* LiO₆ScTi₂ [R3]: GW (G0W0 from r2SCAN) calculated largest spacing between adjacent energy levels near the Fermi level 5.192 eV, calculated energy gap between occupied and unoccupied states 5.192 eV
* Al₃As₄Ga [I-42m]: HSE06 calculated largest spacing between adjacent energy levels near the Fermi level 2.119 eV, calculated energy gap between occupied and unoccupied states 2.119 eV [experiment: Ga0.25Al0.75As (alloy, F-43m): band gap 2.0 eV (300 K, indirect, Schottky barrier photoresponse)]
* AtCuO₂Sr₂ [R-3m], neutral copper-on-astatine antisite, supercell of 42 atoms: DD-RSH-CAM calculated largest spacing between adjacent energy levels near the Fermi level 3.375 eV, calculated energy gap between occupied and unoccupied states 3.375 eV
* Al₂AsIn₂P₃ [Fmm2], neutral aluminum-on-indium antisite, supercell of 32 atoms: HSE06 calculated largest spacing between adjacent energy levels near the Fermi level 2.048 eV, calculated energy gap between occupied and unoccupied states 2.048 eV
* LiAcSbH [P3m1], neutral H vacancy, 32-atom cell: BLYP calculated largest spacing between adjacent energy levels near the Fermi level 0.810 eV, calculated energy gap between occupied and unoccupied states 0.000 eV
* BaHf2O5 [C2/m], As substituting for O (site 3 of 8), 1 in 30: r²SCAN (remark: doubtful) calculated largest spacing between adjacent energy levels near the Fermi level 1.913 eV
* Ca₄O₁₃STa₄ [Pmma], far configuration: sX-LDA calculated largest spacing between adjacent energy levels near the Fermi level 1.856 eV, calculated energy gap between occupied and unoccupied states 1.856 eV
* Ge₄SSe₃ [P2₁], antimony incorporated on the selenium sublattice (site 1 of 3), 1-in-12 replacement: r2SCAN+rVV10 calculated largest spacing between adjacent energy levels near the Fermi level 0.641 eV, calculated energy gap between occupied and unoccupied states 0.000 eV [experiment: GeS0.25Se0.75 (alloy, Pnma): band gap 1.27 eV (nanostructure, diffuse reflectance)]